DFT results

HfSSe (Cm, no. 8) | HSE06@PBE | calculated E<sub>g</sub> (direct) 1.498 eV
HfO<sub>2</sub> (001) (Pbca, no. 61), 15.1 Å thick film | PBE | calculated E<sub>g</sub> (direct) 3.451 eV; vs experiment: bulk HfO2 (phase not stated): smallest direct gap = 5.9 eV
MgHg<sub>2</sub>S<sub>2</sub>Se (P3m1, no. 156) | PBE (remark: doubtful: the gap is so narrow that the bands may be crossed or inverted) | calculated E<sub>g</sub> (direct) 0.126 eV
ordered LiTa<sub>0.5</sub>Nb<sub>0.5</sub>O<sub>3</sub> (R-3, no. 148) | PBE0@PBE | calculated E<sub>g</sub> (direct) 5.591 eV
2-MnP<sub>4</sub> | HSE06 | calculated E<sub>g</sub> (direct) 1.711 eV; vs experiment: MnP4 (monoclinic 8-layer (8L), C2/c): band gap = 0.28 eV (single crystal, thermal gap, twice the resistivity activation energy, resistivity vs temperature)
Al2NP (P3m1), (11-20) surface, 6.9 Å film | PBEsol+D3(BJ) | calculated E<sub>g</sub> (direct) 1.547 eV
Rb<sub>2</sub>O (10-11) (R-3m, no. 166), 18.2 Å thick film | HSE06@PBE | calculated E<sub>g</sub> (direct) 1.584 eV
Sn<sub>2</sub>SiGe<sub>3</sub> (100) (Imm2, no. 44), H-terminated 8.3 Å slab | PBEsol | calculated E<sub>g</sub> (direct) 0.431 eV
TiS (P-6m2), (11-20) surface, 6.5 Å film | optB88-vdW (remark: doubtful: the gap is so narrow that the bands may be crossed or inverted) | calculated E<sub>g</sub> (direct) 0.232 eV
Na<sub>4</sub>SnS<sub>4</sub> (001) (P-42<sub>1</sub>c, no. 114), 6.9 Å thick film | r²SCAN | calculated E<sub>g</sub> (direct) 2.626 eV
diamond (C) | r²SCAN | calculated E<sub>g</sub> (direct) 5.858 eV; vs experiment: smallest direct gap = 7.3 eV (diamond, Γ25'v to Γ15c)
alpha-V<sub>2</sub>O<sub>5</sub> (010) (Pmmn, no. 59), 5.8 Å thick film | PBE | calculated E<sub>g</sub> (direct) 1.935 eV; vs experiment: bulk V2O5 (Pmmn): smallest direct gap = 2.3 eV (powder, diffuse reflectance)
zinc-blende InAs (F-43m) | HSE06 | calculated E<sub>g</sub> (direct) 0.437 eV; vs experiment: band gap = 0.36 eV (zinc blende)
SnO<sub>2</sub> (0001) (P3<sub>1</sub>21, no. 152), 8.3 Å thick film | HSE06 | calculated E<sub>g</sub> (direct) 3.398 eV; vs experiment: bulk SnO2 (rutile, P42/mnm): band gap = 3.5 eV
ordered Mg<sub>0.5</sub>Cd<sub>0.5</sub>Se (11-20) (R3m, no. 160), 8.6 Å thick film | HSE06@PBE | calculated E<sub>g</sub> (direct) 2.808 eV
monoclinic InGaO<sub>3</sub> (100) (C2/m, no. 12), 19.4 Å thick film | HSE06@PBE (remark: doubtful: differences from other cells or methods may come from unequal k-meshes, smearings or other settings) | calculated E<sub>g</sub> (direct) 3.097 eV; vs experiment: bulk InGaO3 (β-Ga2O3 type, C2/m): band gap = 3.3 eV (approximate)
AgP2BiSe6 (R-3), sheet, 4 layers | r²SCAN+D3(BJ) | calculated E<sub>g</sub> (direct) 1.837 eV; vs experiment: bulk AgP2BiSe6 (R-3): smallest direct gap = 1.67 eV (20 K, micro-thermoreflectance)
ordered WS<sub>1.5</sub>Se<sub>0.5</sub> (Pm, no. 6) | rev-vdW-DF2 | calculated E<sub>g</sub> (direct) 1.543 eV
Li3PS4 (I-42m), (100) surface, 8.3 Å film | PBEsol | calculated E<sub>g</sub> (direct) 2.042 eV
PbSnSeTe (R3m), (11-20) surface, 8.8 Å film | HSE06@PBE | calculated E<sub>g</sub> (direct) 1.424 eV
KLaC2O6 (Pmn21), (100) surface, 10.2 Å film | PBE | calculated E<sub>g</sub> (direct) 3.533 eV
KAlF<sub>4</sub> (100) (I-4m2, no. 119), 7.3 Å thick film | r²SCAN+rVV10 | calculated E<sub>g</sub> (direct) 7.574 eV
Mg<sub>4</sub>PBr<sub>5</sub> (10-10) (P-62m, no. 189), 6.8 Å thick film | PBE0@PBE | calculated E<sub>g</sub> (direct) 4.352 eV
ordered Sc<sub>0.5</sub>Ga<sub>0.5</sub>N (R-3m, no. 166) | PBEsol | calculated E<sub>g</sub> (direct) 2.824 eV
ordered TiNCl0.5Br0.5 (R3m), isolated sheet, 2 layers thick | rSCAN | calculated E<sub>g</sub> (direct) 1.214 eV
LiCuO<sub>2</sub> (100) (C2/m, no. 12), 5.0 Å thick film | WC | calculated E<sub>g</sub> (direct) 0.449 eV
ordered SnS<sub>1.25</sub>Se<sub>0.75</sub> (Pm, no. 6) | GLLB-SC | calculated E<sub>g</sub> (direct) 1.750 eV; vs experiment: SnS1.25Se0.75 (alloy, P-3m1): optical gap = 1.71 eV (300 K, piezoreflectance)
ordered Hf<sub>0.5</sub>Zr<sub>0.5</sub>O<sub>2</sub> (P2<sub>1</sub>, no. 4) | HSE06@PBE | calculated E<sub>g</sub> (direct) 6.233 eV
ThOSe (P4/nmm, no. 129) | LDA | calculated E<sub>g</sub> (direct) 0.698 eV; vs experiment: band gap = 1.65 eV (single crystal, single-crystal optical absorption)
BiSbSTe2 (R3m), sheet, 1 layer | r²SCAN+D3(BJ) | calculated E<sub>g</sub> (direct) 1.099 eV
tetragonal SiS2 (I-42d) | HSE06@PBE | calculated E<sub>g</sub> (direct) 4.429 eV
ordered In<sub>0.8</sub>Al<sub>0.2</sub>Sb (Imm2, no. 44) | PBE (remark: doubtful: the gap is so narrow that the bands may be crossed or inverted) | calculated E<sub>g</sub> (direct) 0.052 eV